Simulation summary

BiInO<sub>2</sub>Se (I4mm, #107) by SevenNet-l3i5 (machine-learned potential) => volume per atom 17.9 Å3/atom
ScFe<sub>3</sub>O<sub>6</sub> (R3, #146) by GGA-PBE => volume per atom 10.6 Å3/atom
A-type Y<sub>2</sub>O<sub>3</sub> (P-3m1, #164), (0001) biaxial strain, ε = +1% by GGA-PBE => volume per atom 13.9 Å3/atom; vs observed: unstrained Y2O3 (Ia-3): volume 14.81 Å³/atom (diffraction)
InS (R3m, #160) by PET-MAD-S 1.6+D3(BJ) (machine-learned potential) => volume per atom 26.2 Å3/atom; vs observed: InS (Pnnm): volume 23.29 Å³/atom (diffraction)
wurtzite AlN (P6<sub>3</sub>mc, #186), +3.6% uniaxial deformation along [11-20] by WC => volume per atom 10.7 Å3/atom; vs observed: unstrained AlN (P63mc): volume 10.43 Å³/atom (diffraction)
MoCrSi2 (P21) by RPBE => volume per atom 13.5 Å3/atom
Pb<sub>2</sub>ZrNbO<sub>6</sub> (I4mm, #107) by GGA-PBE => volume per atom 14.3 Å3/atom
CuAu-ordered GaAs<sub>0.5</sub>P<sub>0.5</sub> (P-4m2, #115), (001) biaxial strain, ε = +3% by GGA-PBE => volume per atom 23.0 Å3/atom
Ta<sub>2</sub>Se<sub>8</sub>I (I422, #97) by GGA-PBEsol => volume per atom 26.3 Å3/atom
Na<sub>2</sub>LiNbO<sub>4</sub> (P-6m2, #187) by GGA-PBE => volume per atom 13.0 Å3/atom
W<sub>4</sub>TiN<sub>5</sub> (I4/m, #87), 3 GPa by GGA-PBEsol => volume per atom 10.0 Å3/atom
24R-SiC, +1.5% uniaxial deformation along [0001] by PET-MAD-S 1.6 (machine-learned potential) => volume per atom 10.5 Å3/atom; vs observed: unstrained SiC (24-layer polytype, R3m): volume 10.37 Å³/atom (diffraction)